DFT results

Task: estimate the SG4 result for a Mg3Y2Cu(10-10) slab in P63/mmc (t_film = 5.1 Å).
Answer: WF 3.18 eV

Q: What does PBEsol give for phosphorus replacing nitrogen (P(N)) in Ti3Ga2N in P4132 (substitution level 1/4)?
A: The ΔE_sub is 1.88 eV.

Q: What does TM give for antimony replacing tin (Sb(Sn)) in TiNi2Sn in Fm-3m (substitution level 1/8)?
A: The density of electronic states g(E) within roughly 0.4 eV on either side of the Fermi level is 0.615 states/eV per atom.

Q: What does r²SCAN give for Ti3SiC in Pnma?
A: The enthalpy of formation is -0.91 eV/atom.

Q: What does DD-PBE0 give for antimony replacing selenium (Sb(Se)) (site 2 of 5) in Cd8S3Se5 in P3m1 (substitution level 1/15) (remark: doubtful: differences from other cells or methods may come from unequal k-meshes, smearings or other settings)?
A: The calculated largest energy gap near the Fermi level is 0.542 eV.

Q: What does rev-vdW-DF2 give for arsenic replacing selenium (As(Se)) (site 1 of 5) in Nb2Mo2S3Se5 in Cm (substitution level 1/15)?
A: The density of electronic states g(E) within roughly 0.4 eV on either side of the Fermi level is 0.480 states/eV per atom.

Q: What does PBEsol+DMFT give for RhNiAl2 in P4/mmm?
A: The largest long-lived d-shell local moment in the paramagnetic state is 0.088 μ_B and the largest instantaneous d-electron local moment is 1.096 μ_B.

Task: estimate the PBEsol result for a neutral In-on-Ga antisite (site 2 of 2) in InGa3Al2N6 in C222 (24-atom cell).
Answer: calculated largest energy gap near the Fermi level 1.600 eV and calculated E_gap (HOMO-LUMO) 1.600 eV

Q: What does r²SCAN give for a Mg3La3Pt2Pd(10-10) slab in P-62m (t_film = 13.2 Å)?
A: The average nearest-neighbor distance ⟨d_NN⟩ is 2.848 Å, the slab thickness between the outermost nuclei is 12.05 Å and the separation of the closest pair of atoms is 2.690 Å.

Q: What does PBEsol+DMFT give for the neutral germanium vacancy (V(Ge)) in FeNi6Ge in P4/mmm (32-atom host supercell)?
A: The largest long-lived d-shell local moment in the paramagnetic state is 2.595 μ_B and the largest instantaneous d-electron local moment is 2.803 μ_B.

Task: estimate the r²SCAN result for a WPd3(100) slab in I4/mmm (t_film = 5.8 Å).
Answer: average nearest-neighbor distance ⟨d_NN⟩ 2.659 Å, slab thickness between the outermost nuclei 3.938 Å and separation of the closest pair of atoms 2.630 Å

Q: What does HSE06 give for a (010)-oriented film of Sr2Zn3O5 (film thickness ~8 Å, plane indexed on the ordered lattice, Cd replacing the outermost Zn atoms)?
A: The VBM depth below vacuum is 4.99 eV.

Task: estimate the optPBE-vdW result for a Mg3Pt2PdGa3(10-10) slab in P-62m (t_film = 18.1 Å).
Answer: WF 4.08 eV

Task: estimate the HSE06+D3(BJ) result for Cd substituting for In in InGaSe3 in P21/m (1 in 8) (remark: doubtful: the k-mesh, or the interpolation on it, may be too coarse).
Answer: calculated largest energy gap near the Fermi level 1.367 eV

Q: What does PET-OMat-S (machine-learned potential) give for a TiMnIrSn(110) slab in F-43m (t_film = 4.4 Å)?
A: The surface formation energy is 1.36 J/m².

Task: estimate the HSE06@PBE result for an AlGa2N3(100) slab in Cmc21 (t_film = 14.2 Å).
Answer: calculated band gap E_g 3.63 eV
In the lab, AlGa2N3 (alloy, P63mc) shows a band gap of 4.09 eV (film, photoluminescence peak).